Volume, by material and method

### MnP-type CoP
| source | value | notes |
|---|---|---|
| PBEsol | 11.06 Å³/atom | calculated |
| rev-vdW-DF2 | 11.39 Å³/atom | calculated |
| LDA | 10.87 Å³/atom | calculated |
| PBE0 | 11.06 Å³/atom | calculated |
| HSE06 | 11.09 Å³/atom | calculated |
| lab | 11.66 Å³/atom | diffraction |

### BaEr2Se4 (Pnma)
| source | value | notes |
|---|---|---|
| HSEsol | 27.48 Å³/atom | calculated |
| r2SCAN+rVV10 | 27.99 Å³/atom | calculated |
| lab | 27.92 Å³/atom | 100 K, diffraction |

### C3H5N3O2 (Pna21)
| source | value | notes |
|---|---|---|
| r2SCAN+rVV10 | 8.88 Å³/atom | calculated |
| lab | 9.62 Å³/atom | 296 K, diffraction |

### K2ZnCr4O14·2H2O (P-1)
| source | value | notes |
|---|---|---|
| r2SCAN | 13.42 Å³/atom | calculated |
| r2SCAN+rVV10 | 12.98 Å³/atom | calculated |
| lab | 13.58 Å³/atom | diffraction |